DFT results

Compound, Space group, System, Theory, Remark, Result, expt.
ordered CaGa1.5Al0.5, "Cm, No. 8", -, r2SCAN+SOC, -, heat of formation -0.53 eV atom⁻¹, -
PdAu4Sn, "C2/m, No. 12", "(010) biaxial strain, ε = +2.25%", PBEsol, -, density of states N(E) averaged over approximately EF ± 0.2 eV 0.348 states/eV per atom; strain energy 4.467 meV per atom; mean biaxial stress (tension positive) 1.667 GPa, -
CClN, "Pmmn, No. 59", pressurized to 6 GPa, HSE06+D3, -, mean atomic volume 15.2 Å³/atom, CClN (Pmmn) at ambient pressure: volume 21.63 Å³/atom (diffraction)
RuCuAl, "Cmcm, No. 63", -, r2SCAN, -, mean atomic volume 13.1 Å³/atom, -
ordered HgS0.25Se0.25Te0.5, "P3m1, No. 156", -, PET-OMAD-S (machine-learned potential), -, Voigt–Reuss–Hill shear modulus 12.56 GPa; modulus of elasticity (Hill average) 34.46 GPa; C11 61.37 GPa; C12 39.92 GPa; C13 30.32 GPa; C33 80.06 GPa, -
Si3C, C2/m, -, PET-MAD-S 1.6 (machine-learned potential), -, mean atomic volume 14.8 Å³/atom, -
ordered LiIn0.5Al0.5Te2, "I-4, No. 82", -, PET-MAD-S 1.6+D3(BJ) (machine-learned potential), -, heat of formation -0.82 eV atom⁻¹, -
AgAl5, "Pmmm, No. 47", -, HSE06, -, mean atomic volume 16.6 Å³/atom, -
Au3In, "Pmmn, No. 59", "(001) biaxial strain, ε = +0.75%", MACE-MPA-0 (machine-learned potential), -, strain energy 0.441 meV per atom; mean biaxial stress (tension positive) 0.491 GPa, -
CoCuAl2, "Imm2, No. 44", -, r2SCAN, -, bulk modulus K 161 GPa, -
Be3Cd2Zn2Te7, "R3m, No. 160", -, HLE16, -, calculated Eg 2.01 eV, -
ordered RhAsSe0.25S0.75, "R3, No. 146", -, r2SCAN, -, harmonic mean of the directional hole effective masses 0.414 mₑ; Γ-point frequency of the computational cell's topmost phonon branch 371.9 cm-1; mixing energy relative to RhAsS and RhAsSe in the P213 structure 9.314 meV per atom, -
MgV2F6, "C2/m, No. 12", -, rVV10, not the ground state, heat of formation -2.86 eV atom⁻¹, -
Rb3LuBr5Cl, "P1, No. 1", -, PBEsol, -, transverse sound velocity vt of the polycrystalline aggregate 1.123 km s⁻¹; Debye temperature from elastic constants 111.8 K, -
Rh3PtB4, "C222, No. 21", -, r2SCAN+SOC, doubtful: it includes the strain energy of another functional's geometry, mixing energy relative to PtB and RhB in the I4/mmm structure 25.76 meV per atom, -
SrSn4SeS4, "Imm2, No. 44", -, PBEsol, -, Γ-point frequency of the computational cell's topmost phonon branch 234.7 cm-1, -
ordered LiMg0.5Cd0.5Sb, "P-4m2, No. 115", -, LDA, doubtful: it includes the strain energy of another functional's geometry, heat of formation -0.48 eV atom⁻¹, -
ordered Ag2TiSTe1.5Se0.5, "P1, No. 1", -, PBEsol, -, lowest optical-branch frequency at the BZ center (negative for an imaginary mode) 34.16 cm-1, -
rock-salt CaO, Fm-3m, at 12 GPa, HSE06+BSE, -, n(589 nm) with excitonic effects 2.044, "CaO (Fm-3m) at ambient pressure: refractive index 1.837 (single crystal, at 589 nm, 298 K)"
CaLaPtCu, "P3m1, No. 156", -, LDA, -, density of states N(E) averaged over approximately EF ± 0.2 eV 0.623 states/eV per atom; Fermi velocity averaged over the Fermi surface 3.560 10⁵ m/s, -
MgSr2Zn, P4/mmm, -, PBEsol, -, mean atomic volume 31.3 Å³/atom, -
ordered Ga0.5Al0.5BN2, "Amm2, No. 38", -, PBEsol, without LO-TO splitting, ω_max(Γ) 938 cm-1, -
ordered Cs1.5Rb0.5PdH4, "P-4, No. 81", -, MACE-MPA-0 (machine-learned potential), -, transverse sound velocity vt of the polycrystalline aggregate 1.320 km s⁻¹; Debye temperature from elastic constants 153.0 K, -
WMoN, "P4/nmm, No. 129", -, PBEsol, -, mean atomic volume 11.8 Å³/atom, -